Computed values

formula  symmetry  case  method  volume [Å³ per atom]  measured
α-TiAu  -  -  GGA-PBEsol  16.4  TiAu (Pm-3m): volume 17.23 Å³/atom (diffraction)
ordered KI0.25Br0.75  Pm-3m  -  GGA-PBEsol  37.5  -
SrCu2P2  I4/mmm  -  MACE-MPA-0 (machine-learned potential)  16.9  -
Ta2MoN3  P-6m2  -  GGA-PBEsol  10.4  -
WCo2Ag  P4/mmm  -  GGA-PBEsol  12.8  -
ordered Mg0.5Cd0.5Se  R3m  -  GGA-PBE  28.2  -
rock-salt AgCl  -  -  GGA-PBE  22.1  volume 21.33 Å³/atom (diffraction)
AuIn2  Fm-3m  +3% biaxial strain in the (111) plane  GGA-PBEsol  24.2  unstrained AuIn2 (Fm-3m): volume 22.91 Å³/atom (diffraction)
inverse perovskite Rb3AuO  -  -  GGA-PBE  36.2  volume 33.29 Å³/atom (diffraction)
TiMoC  I41md  -  LDA  12.4  -
ScCuSn  F-43m  -  LDA  18.6  -
hexagonal-diamond Ge  -  3 GPa  PET-OMAD-S (machine-learned potential)  21.9  Ge (Fd-3m) at ambient pressure: volume 22.63 Å³/atom (diffraction)
zinc-blende BeS  -  under uniaxial strain of -0.5% in the [110] direction  LDA  13.7  -
B2 CoAl  Pm-3m  15 GPa  PET-OMat-S (machine-learned potential)  10.8  -
ZrRuPtSi2  I-4m2  -  r²SCAN  15.6  -
AlN  -  under uniaxial strain of +3% in the [11-20] direction  PET-OMAD-S (machine-learned potential)  10.6  unstrained AlN (P63mc): volume 10.43 Å³/atom (diffraction)